Simulation summary

Crystal & Theory & Theoretical band gap [eV] & observed \\
\hline
zinc-blende GaN & HSE & 3.05 & band gap = 3.28 eV \\